body-centered cubic Ba: calculated and measured properties

Debye temperature
- calculated, revPBE: 95.7 K
- calculated, PBEsol: 108.2 K
- calculated, LDA: 103 K
- calculated, AM05: 99.4 K
- calculated, PET-OMAD-S (machine-learned potential): 98.22 K
- calculated, PBE0: 100 K
- calculated, HSE06: 103 K
- calculated, r2SCAN+rVV10: 106 K
- calculated, r2SCANh: 107 K
- calculated, B3LYP: 99.6 K
- calculated, r2SCAN0: 104 K
- calculated, revTPSS: 101 K
- calculated, PBE: 104.7 K
- calculated, r²SCAN: 107.6 K
- experiment: 110 K (low temperature)
- experiment: 111 K (compiled low-temperature limit)

C11
- calculated, PBE0: 11 GPa
- calculated, optB88-vdW: 8.72 GPa
- calculated, PET-OMat-S (machine-learned potential): 9.51 GPa
- calculated, r²SCAN: 12.84 GPa
- calculated, HSE06: 11.3 GPa
- calculated, PBE: 11.91 GPa
- calculated, LDA: 14.02 GPa
- calculated, RPBE: 10.6 GPa
- calculated, PBEsol: 12.76 GPa
- calculated, vdW-DF2: 12 GPa
- calculated, rev-vdW-DF2: 12.5 GPa
- calculated, B3LYP: 11 GPa
- calculated, r2SCAN0: 12 GPa
- calculated, r2SCAN+rVV10: 13.3 GPa
- experiment: 12.6 GPa (single crystal)

C44
- calculated, r2SCAN+D3: 9.3 GPa
- calculated, PBE: 10.39 GPa
- calculated, PET-OMat-S (machine-learned potential): 8.81 GPa
- calculated, PBE0: 10.5 GPa
- calculated, LDA: 12.07 GPa
- calculated, LAK: 8.6 GPa
- calculated, optB88-vdW: 10.18 GPa
- calculated, r²SCAN: 9.26 GPa
- calculated, MS2: 10.1 GPa
- calculated, vdW-DF2: 9.9 GPa
- calculated, HSE06: 10.1 GPa
- calculated, WC: 11.36 GPa
- calculated, PBEsol: 11.27 GPa
- calculated, HSEsol: 10.7 GPa
- experiment: 9.5 GPa (300 K, inelastic neutron scattering)
- experiment: 10 GPa (bcc)